{"formula": "stannite Ag₂ZnSiS₄", "observed": "Ag2ZnSiS4 (Pc): optical gap = 3.28 eV (at an unstated temperature, by diffuse reflectance spectroscopy)", "xc": "hybrid DFT (HSE06)", "computed energy band gap [eV]": 2.38}